DFT results

orthorhombic SiSe₂ by SCAN => cell volume per atom 30 Å3/atom [experiment: volume = 28.25 Å³/atom (diffraction)]
zincblende CdS in F4̄3m by LAK => cell volume per atom 26 Å3/atom [experiment: volume = 24.81 Å³/atom (diffraction)]
AgIO₃ in Pca2₁ by HSE06 hybrid DFT => cell volume per atom 17 Å3/atom [experiment: volume = 15.94 Å³/atom (diffraction)]
CeCoIn₅ in P4/mmm by optB86b-vdW => cell volume per atom 23 Å3/atom [experiment: volume = 22.80 Å³/atom (diffraction)]
Sr₂Bi₂O₅ in Pnma by vdW-DF2 => cell volume per atom 21 Å3/atom
bowieite (Rh₂S₃) by r2SCAN meta-GGA => cell volume per atom 16 Å3/atom [experiment: volume = 15.54 Å³/atom (diffraction)]
orthorhombic K₃SbS₄ by PBE+D3 => cell volume per atom 28 Å3/atom [experiment: volume = 29.12 Å³/atom (diffraction)]
V4O7 in P-1 by HSE06 hybrid DFT => cell volume per atom 10 Å3/atom [experiment: volume = 9.82 Å³/atom (diffraction)]
K₂B₄O₇ in P1̄ by r2SCAN+D3 => cell volume per atom 12 Å3/atom [experiment: volume = 11.92 Å³/atom (diffraction)]
Cr2AlC MAX phase in P63/mmc by DFT-LDA => cell volume per atom 11 Å3/atom
rocksalt HfC by r2SCAN meta-GGA => cell volume per atom 12 Å3/atom
Co₂FeSi in Fm3̄m by r2SCAN meta-GGA => cell volume per atom 11 Å3/atom
olivine LiMgPO₄ by DFT (PBE) => cell volume per atom 10 Å3/atom [experiment: volume = 10.05 Å³/atom (diffraction)]
CdI2-type CoBr₂ by PBE0 => cell volume per atom 29 Å3/atom
zinc-blende InP in F-43m by DFT (PBEsol) => cell volume per atom 25 Å3/atom [experiment: volume = 25.41 Å³/atom (diffraction)]
NbNi3 in Pmmn by HSEsol => cell volume per atom 12 Å3/atom [experiment: volume = 12.44 Å³/atom (diffraction)]